Computed values

According to HSE06, Sr2PtNiO6 (R-3) (-1.5% biaxial strain in the (11-20) plane, other dimensions held) has a calculated smallest direct gap of 0.928 eV.

According to LDA, F (I4/m) (at 8 GPa) has a calculated smallest direct gap of 2.439 eV.

At the GW (G0W0 from PBEsol) level, ordered MgSe$_{0.5}$S$_{0.5}$ (Pmc2$_{1}$) shows a calculated smallest direct gap of 4.470 eV and a median energy of the optical transitions of 8.059 eV.

At the MS2 level, the magnesium zinc oxide MgZn$_{2}$O$_{3}$ (I$\bar{4}$m2) shows a calculated smallest direct gap of 1.480 eV. Measurements on MgZn2O3 (alloy, P63mc) find a band gap of 3.99 eV (film, optical transmission).